Task: estimate the DFT (PBEsol) result for BaSrTe2 (P4/mmm).
Answer: bulk modulus B 34 GPa

Q: What does WC give for Sr2ZnN2 (I4/mmm) (at 20 GPa)?
A: The mean atomic volume is 15.5 Å^3/atom.
As measured, Sr2ZnN2 (I4/mmm) at ambient pressure has a volume of 19.24 Å³/atom (diffraction).